Computed values

According to DFT (PBEsol), a nanosheet of WMoS4 (ΔL/L0 = +6% along the in-plane direction orthogonal to a shortest lattice vector, other dimensions clamped) has an electron affinity χ of 4.47 eV.
At the DFT (PBEsol) level, ScInN2 (No. 31) (+2.4% uniaxial deformation along [001]) shows a me* of 0.33 m0.
According to DFT (PBE), Li2NbBiO6 (R3) has a directional harmonic mean hole mass ⟨1/mh*⟩⁻¹ of 2.041 m0.
According to DFT (LDA), ScAlN2 (No. 166) has a lowest zone-center optical phonon frequency (negative if imaginary) of 223.7 cm^-1.
In the lab, SrCoO3 (cubic perovskite, Pm-3m) shows a saturation moment per atom of 0.5 μB. According to DFT (PBE), cubic perovskite SrCoO3 (Pm-3m) (spins ferromagnetic) has a magnetic moment of 0.50 μB/atom.
According to DFT (PBE), Li2Ni3SbO8 (No. 166) (+4.5% (0001) biaxial strain) has an electronic density of states near the Fermi level (within about 0.4 eV) of 0.396 states/eV per atom, a spin polarization near the Fermi level of 93.82 % and a largest single-site spin moment (m_max) of 0.772 μ_B.
At the DFT (r2SCAN) level, TiTaWSi6 (No. 3) (+3% uniaxial deformation along [001]) shows a longest W–neighbour distance in the first coordination sphere of 2.831 Å and a mean strain normal to the load axis of -0.386 %.
According to DFT (r2SCAN), a nanosheet of HfTiS2Se2 (uniaxially strained by +0.5% along a shortest lattice vector) has an electron affinity χ of 5.46 eV.